r²SCAN+rVV10 gives Nb₂Ag (No. 139) an electronic density of states near the Fermi level (within about 0.2 eV) of 0.645 states/eV per atom and a Fermi velocity averaged over the Fermi surface of 5.590 10⁵ m/s. DFT-PBEsol gives TaNb₂WC₄ (No. 160) (ordered, space group R3m, 10% unlike pairs) a mean atomic volume of 10.8 Å³ per atom. PET-OMat-S (machine-learned potential) gives Lu₆P₃As₂Bi (No. 12) a Hill-averaged shear modulus G_H of 50.57 GPa, an aggregate Young's modulus Y (VRH) of 125.3 GPa, a Hill-averaged Poisson ratio of 0.239, a longitudinal acoustic velocity (polycrystalline average) of 4.061 km/s, a transverse wave speed c_T in a polycrystalline solid of 2.380 km/s and a Debye temperature from elastic constants of 275.1 K. DFT-PBEsol gives wolframite nickel tungsten oxide (parallel spins) a mean atomic volume of 10.4 Å³ per atom. When NiWO4 (P2/c) is measured, the volume is 10.65 Å³/atom (diffraction).